## rhombohedral Zn₂Pb₃STe₄ in No. 160, at 6 GPa
optPBE-vdW results
volume: 26.5 Å³/atom

## Au6CdSb in Pmm2
MS-PBEl results
volume: 18.3 Å³/atom

## rhombohedral Hg₃MgS₂Se₂ in No. 166
PBEsol results
volume: 20.9 Å³/atom

## orthorhombic Pb₃MgSe₂Te₂ in No. 35
r2SCAN results
volume: 31.6 Å³/atom

## cubic Rh₃Cr in No. 221, ferromagnetic alignment
PBEsol results
volume: 13.1 Å³/atom

## Ta4ZnGaC2 in P-6m2
r2SCAN results
volume: 14.3 Å³/atom

## cubic NpTe in No. 225
r2SCAN results
volume: 31.2 Å³/atom

## LiAg2TaSe4 in C2
r2SCAN results
volume: 27.1 Å³/atom

## Eu3GaP3 in Cmce
PBE+U results
volume: 26.1 Å³/atom
lab value: volume = 25.75 Å³/atom (diffraction)

## Ag2HgGeSe2Te2 in C2
PBEsol results
volume: 28.5 Å³/atom

## Cs3Au2I in C2/c
r2SCAN results
volume: 52.0 Å³/atom

## tetragonal Cu₂Sc₂S₅ in No. 84
r2SCAN results
volume: 18.5 Å³/atom

## PtAg3 in P63/mmc, started as P63/mmc
PET-OMAD-S (machine-learned potential) results
volume: 17.7 Å³/atom

## monoclinic ordered Y₂Si₂.₅Ge₀.₅ in No. 12, uniaxial strain ∥ [001]: +0.5%
r2SCAN results
volume: 20.3 Å³/atom

## monoclinic Al₄Ir₆Rh₃Ag₃ in No. 8, at 6 GPa
PET-OMAD-S (machine-learned potential) results
volume: 14.0 Å³/atom

## Ba4Mg3Zn in P4/mmm
AM05 results
volume: 37.7 Å³/atom

## TiW2NiSi4 in Pm
PET-OMat-S (machine-learned potential) results
remark: doubtful: it relaxed to a cell whose proportions differ from the given one's by over 8%
volume: 13.9 Å³/atom

## cubic PtTiSr₂O₆ in No. 225
rSCAN results
volume: 12.1 Å³/atom

## triclinic WSBr₄ in No. 2, at 2 GPa
HSE06+D3 results
volume: 27.0 Å³/atom
lab value: WSBr4 (P21/c) at ambient pressure: volume = 29.21 Å³/atom (diffraction)

## tetragonal InIr₄Ca₂Ge₃ in No. 115
PBEsol results
volume: 18.4 Å³/atom

## trigonal SnSb₂O₆ in No. 162
MACE-MPA-0 (machine-learned potential) results
volume: 14.9 Å³/atom

## A15 PtMo₃ in No. 223, under biaxial strain of -1% in the (001) plane
MEAM (force field) results
volume: 14.4 Å³/atom
lab value: unstrained PtMo3 (Pm-3n): volume = 15.50 Å³/atom (diffraction)

## monoclinic CCl₃F₃Si in No. 12, uniaxial strain ∥ [100]: +2.4%
SevenNet-l3i5+D3(BJ) (machine-learned potential) results
volume: 21.8 Å³/atom
lab value: unstrained CCl3F3Si (C2/m): volume = 21.24 Å³/atom (diffraction)

## monoclinic Zn₂Mg in No. 15, under biaxial strain of +0.5% in the (001) plane
PET-OMAD-S (machine-learned potential) results
volume: 16.1 Å³/atom
lab value: unstrained Zn2Mg (P63/mmc): volume = 16.23 Å³/atom (diffraction)

## cubic Na₂CsP in No. 225
PBEsol+D3 results
volume: 26.3 Å³/atom

## orthorhombic AlHfGe in No. 63
rMS-RPBEl results
volume: 17.7 Å³/atom

## trigonal MoPbF₆ in No. 149, uniaxial strain ∥ [0001]: -1.5%
CHGNet 0.3.0 (machine-learned potential) results
volume: 17.8 Å³/atom

## tetragonal Sn₂AlPt₉ in No. 123
N12 results
volume: 15.7 Å³/atom

## MgLaNi2P2 in P-3m1
HSE12s results
volume: 15.8 Å³/atom

## tetragonal Au₂PtSc₃ in No. 123
LDA results
volume: 17.9 Å³/atom

## C18H10Cl2N2O4 in P21/c, at 3 GPa
r2SCAN+D3(BJ) results
volume: 8.8 Å³/atom
lab value: C18H10Cl2N2O4 (P21/c) at ambient pressure: volume = 10.73 Å³/atom (305 K, diffraction)

## tetragonal Fe₃B₂ in No. 127, at 6 GPa
PET-OMat-S (machine-learned potential) results
volume: 8.4 Å³/atom